DFT results

Q: What does optB88-vdW give for Li$_2$SSnTe$_3$Zn (Cm, #8)?
A: The cell volume per atom is 28.8 Å³/atom.

Q: What does PET-OMat-S (machine-learned potential) give for Au3TlTiS4 (P-43m)?
A: The cell volume per atom is 25.6 Å³/atom.

Q: What does HSEsol give for Al$_3$Rh$_2$Ti (P4/mmm, #123)?
A: The cell volume per atom is 13.8 Å³/atom.

Q: What does r2SCAN give for PTiV (P$\bar{6}$2m, #189)?
A: The cell volume per atom is 13.4 Å³/atom.

Task: estimate the PET-OMat-S (machine-learned potential) result for HfIn$_6$Sc$_4$Ti (I4/mmm, #139).
Answer: cell volume per atom 21.8 Å³/atom

Q: What does rVV10 give for S$_2$Ta$_3$ (I4/mmm, #139) (remark: doubtful: two programs disagree under rVV10)?
A: The cell volume per atom is 18.1 Å³/atom.
In the lab, S2Ta3 (Aem2) shows a volume of 18.05 Å³/atom (diffraction).

Q: What does PET-OMat-S (machine-learned potential) give for CdMgSSe (Pmn2$_1$, #31)?
A: The cell volume per atom is 26.5 Å³/atom.

Task: estimate the PBEsol result for GaIn$_3$P$_4$ (P$\bar{4}$m2, #115).
Answer: cell volume per atom 24.0 Å³/atom

Task: estimate the r2SCAN result for MgZnSeTe (R3m).
Answer: cell volume per atom 27.6 Å³/atom

Task: estimate the r2SCAN+D3(BJ) result for H (P6$_3$/mmc, #194) (at 1 GPa) (remark: doubtful: two programs disagree under rVV10).
Answer: cell volume per atom 8.7 Å³/atom

Q: What does HSE06 give for Ga$_3$InN$_5$Sc (Imm2, #44)?
A: The cell volume per atom is 10.4 Å³/atom.

Q: What does rVV10 give for S$_3$SeSn$_2$ (P$\bar{1}$, #2) (-0.8% biaxial strain in the (100) plane)?
A: The cell volume per atom is 24.8 Å³/atom.